Simulation summary

metatelluric acid [#19], biaxially strained by -2.25% in the (001) plane
functional: MACE-MPA-0+D3(BJ) (machine-learned potential)
atomic volume: 11.8 Å³ per atom

AlGaIn4As6 [#8]
functional: PET-MAD-S 1.6 (machine-learned potential)
atomic volume: 26.5 Å³ per atom

Ti2HfCa3O9 [#164]
functional: r2SCAN meta-GGA
atomic volume: 12.2 Å³ per atom

ordered Cd0.5Zn0.5S0.5Se0.5 [#156], biaxially strained by -1% in the (0001) plane
functional: CHGNet 0.3.0 (machine-learned potential)
atomic volume: 24.7 Å³ per atom

ordered Ga0.25Al0.75As0.25Sb0.75 [#8], biaxially strained by -1% in the (100) plane
functional: PET-OMAD-S (machine-learned potential)
atomic volume: 27.0 Å³ per atom

SnSi3Ge4 [P3m1]
functional: DFT (PBEsol)
atomic volume: 23.1 Å³ per atom

OsV6Ge [#200], uniaxial strain ∥ [110]: +1.5%
functional: DFT (PBE)
atomic volume: 13.7 Å³ per atom

Nb5N6 [#193], biaxially strained by -1.5% in the (0001) plane
functional: r2SCAN meta-GGA
atomic volume: 10.9 Å³ per atom
measured: unstrained Nb5N6 (P63/mcm): volume = 11.02 Å³/atom (diffraction)